According to hybrid DFT (HSE06), TaAu (P4/mmm) has a density of states within about 0.2 eV of the Fermi energy of 0.519 states/eV per atom, an average vF of 7.839 10⁵ m/s, a VRH shear modulus G of 85.03 GPa, a modulus of elasticity (Hill average) of 224.8 GPa, a C11 of 338.4 GPa and a C12 of 134.9 GPa.

According to DFT-PBEsol, Hf2N (dihafnium nitride) (I4_1/amd) has a formation energy from the elements of -1.39 eV atom⁻¹.

According to DFT-PBEsol, Mn8Co10NiPd (I4/mmm) (+2.4% biaxial strain in (001), no Poisson relaxation) has a mean nearest-neighbour (NN) spacing of 2.458 Å, a minimum first-shell coordination distance d_min of Ni of 2.561 Å and a d_max from Ni to its first coordination shell of 2.907 Å.

According to HISS, MnFeCo16 (C2/m) has a magnetization M of 2.05 μ_B/atom.

According to DFT (r2SCAN), MoCu3Co2 (P-6m2) has a volume per atom of 12.3 Å^3/atom.

At the DFT-PBEsol level, Ag2SiSe3 (Cc) (external pressure of 1.5 GPa) shows a calculated direct band gap of 1.256 eV.

At the DFT (r2SCAN) level, Ba2BiTaO6 (Amm2) (remark: doubtful) shows a conduction-band effective mass of 7.45 m_e.

According to DFT-PBEsol, CdAl7 (Fm-3m) (remark: doubtful) has a density of states within about 0.2 eV of the Fermi energy of 0.355 states/eV per atom.

According to rev-vdW-DF2, ZrSnS2Se2 (P3m1) (-2.4% equibiaxial strain in (0001)) has a volume per atom of 23.4 Å^3/atom.

At the DFT (r2SCAN) level, Ti3MoAl2 (Cmmm) shows a Debye temperature (elastic) of 480.6 K.

At the PET-OMat-S (machine-learned potential) level, Ge3SnSe2Te2 (P4mm) shows a volume per atom of 27.1 Å^3/atom.

At the MACE-MPA-0 (machine-learned potential) level, P2O2Se (I4/mmm) (remark: without LO-TO splitting) shows a highest-frequency Γ mode without LO–TO splitting of 400 cm^-1.

Experiment gives AgInTe2 (I-42d) a formation enthalpy of -115.1 kJ/mol (powder, 298 K, solid-state EMF at 420-489 K). According to TM, AgInTe2 (silver indium telluride) (I-42d) has a formation energy from the elements of -0.17 eV atom⁻¹.

According to MACE-MPA-0 (machine-learned potential), Sc2TiPd (P4/mmm) (in the Sc2ZrPd lattice) has a VRH shear modulus G of 20.89 GPa, a modulus of elasticity (Hill average) of 55.86 GPa, a C11 of 86.69 GPa, a C12 of 32.12 GPa, a C13 of 52.50 GPa and a C33 of 67.45 GPa.

At the DFT (r2SCAN) level, Ta5Ga3 (I4/mcm) shows a volume per atom of 16.6 Å^3/atom.

At the DFT (r2SCAN) level, CaPb2Te3 (Immm) (uniaxial strain ε = +1% along [010]) shows a harmonic average of the effective mass of holes over crystal directions of 0.184 m_e, an E_strain of 1.043 meV atom⁻¹ and a longitudinal stress in uniaxial tension (+) or compression (−) of 0.983 GPa.